formula	symmetry	case	method	remark	atomic volume [Å³ per atom]	measured
Ba3 O9 Sn1 Ti2	P4/mmm	-	SevenNet-l3i5 (machine-learned potential)	-	13.6	-
ordered Ba0.5Sr0.5ZrO3	Amm2	+1.5% biaxial strain in the (100) plane	rigid-ion Morse (force field)	doubtful	14.9	-
ordered Mg0.25Zn0.75O	Cm	P3m1 order	rigid-ion Morse (force field)	-	11.7	-
Ni1 Si2	Fm-3m	-	PET-MAD-S 1.6 (machine-learned potential)	-	12.9	volume 13.17 Å³/atom (diffraction)
Al1 As4 B3	Imm2	-	GFN1-xTB (tight binding)	doubtful: it relaxed to a cell whose proportions differ from the given one's by over 8%	17.2	-
Co2 In1 Ni1	I4/mmm	+1.2% biaxial strain in the (001) plane	DFT (PBE)	-	13.3	-
ordered Zn0.5Cd0.5Ge0.5Si0.5O3	R3	-	DFT (PBEsol)	-	10.2	-
Ag1 Nb1	R-3m	-	DFT (PBEsol)	-	17.1	-
Br1 Cs1 I2 Sn1	Imma	Imma order	DFT (PBE)	-	47.5	-
Ni1 Pd4 Pt3 Si8	Pm	-1.5% uniaxial strain along [100]	MACE-MPA-0 (machine-learned potential)	-	14.6	-
Al4 Fe1 Hg1 O8	F-43m	-	DFT (PBEsol)	-	10.3	-
ordered Ge0.25Si0.75O2	P3	-1.6% uniaxial strain along [0001]	rigid-ion Morse (force field)	-	17.5	-
Al1 Co2 O4	Imma	-	PBE+U	-	9.7	-
Hg1 Sn3	P6_3/mmc	-	PBE+D3	-	27.2	-
Al1 B1 N2	P-6m2	at 1.5 GPa	MACE-MPA-0+D3(BJ) (machine-learned potential)	-	11.0	-
ordered MgGe0.5Si0.5N2	Pc	-	r2SCAN meta-GGA	-	11.2	-
ordered InTe0.5Se0.25S0.25	P3m1	-	PET-OMat-S+D3(BJ) (machine-learned potential)	-	31.5	-
PdPtGe	Pm	-	PET-OMAD-S (machine-learned potential)	-	14.9	-
Ge1 Pt3 Si3 Zr1	Pm	+2% biaxial strain in the (001) plane	DFT (PBEsol)	-	16.0	-
As1 Ga1 Ni3 Zn3	Amm2	-	DFT (PBEsol)	-	12.6	-
ordered PbS0.5Se0.5	R-3m	+1.5% biaxial strain in the (0001) plane	DFT (PBE)	-	29.5	-
ordered Ge0.5Si0.5AsCl	C2	-	PBE+D3	-	30.5	-
Sc2InN3	P-3m1	-	MACE-MPA-0 (machine-learned potential)	-	12.0	-
WC-type NbN	-	-	DFT (PBE)	-	11.0	volume 10.44 Å³/atom (diffraction)
ordered W0.125Mo0.875N	P2/m	+3% uniaxial strain along [100]	MACE-MPA-0 (machine-learned potential)	-	10.1	-
ordered Ba0.5Sr0.5TiO3	Fm-3m	-3% biaxial strain in the (111) plane	CHGNet 0.3.0 (machine-learned potential)	-	12.2	-
ordered CdS0.6Se0.2Te0.2	Imm2	-	DFT-LDA	-	26.7	-
N1 Ti1	-	at 3 GPa	GFN1-xTB (tight binding)	-	9.1	N1 Ti1 (Fm-3m) at ambient pressure: volume 9.51 Å³/atom (diffraction)
ordered ZnGa0.5Al1.5O4	R-3m	-	r2SCAN meta-GGA	-	9.7	-
Al3 As1 Ga3 N5	Cm	-	PBE+D4	-	12.6	-
Ca1 F2	Fm-3m	-	MACE-MPA-0 (machine-learned potential)	-	14.1	volume 13.59 Å³/atom (diffraction)
Cr1 Cs1 Li1 O4	F-43m	-	SevenNet-l3i5 (machine-learned potential)	-	20.4	-